At the PBEsol level, Ti3Sn (space group #221) (+1.6% (001) biaxial strain) (remark: doubtful: the average over energy may be far from the value at the Fermi level itself, and can even change the other way) shows a density of states N(E) averaged over approximately EF ± 0.2 eV of 1.421 states/eV per atom.
At the LDA level, KAuSe (space group #63) (remark: doubtful: it relaxed to a cell whose proportions differ from the given one's by over 8%) shows a volume per atom of 26.9 Å³/atom. Measurements on it find a volume of 29.27 Å³/atom (diffraction).
At the PBEsol level, HgSbP (space group R3m) (on the lattice of HgAsP) shows an avg. NN distance rNN of 2.748 Å and a Sb-site bond length averaged over the 3 nearest neighbours of 2.521 Å.
At the PET-OMat-S (machine-learned potential) level, Co4In3Ni3 (space group #156) shows a formation enthalpy of 0.40 eV atom⁻¹.
According to HSE06, Cd3ZnHg2O6 (space group #12) (C2/m atomic arrangement with 33% mixed pairs) (remark: doubtful: it includes the strain energy of another functional's geometry) has a ΔE relative to the C2/m ordered structure (67% unlike pairs) of -11.80 meV atom⁻¹.
At the PBEsol level, Cd2Sn3S3Se2 (space group #166) shows a formation enthalpy of -0.46 eV atom⁻¹.
According to PBEsol, PdNi2Ag2In (space group #156) (lattice parameters set to PdNi2Cu2In values) has an avg. NN distance rNN of 2.525 Å and an Ag-site bond length averaged over the 14 nearest neighbours of 2.741 Å.
At the MACE-MPA-0 (machine-learned potential) level, Ce2FeRuSi2 (space group #115) shows a wavenumber of the lowest-lying optical phonon at the Brillouin zone centre (negative if imaginary) of 88.23 cm^-1.
At the vdW-DF-C09 level, MnFe3Co (space group #107) (remark: doubtful: it includes the strain energy of another functional's geometry) shows a formation enthalpy of 0.04 eV atom⁻¹.
At the LDA level, Nb2SSeTe2 (space group #156) shows a density of states N(E) averaged over approximately EF ± 0.2 eV of 1.092 states/eV per atom.
At the HLE16 level, LuBiH2O2S2 (space group #6) shows an electron band mass of 0.92 mₑ.
At the PBE0 level, Hf4SnS3Se7 (space group #156) shows a calculated smallest valence-to-conduction band gap at the same k-point of 2.698 eV.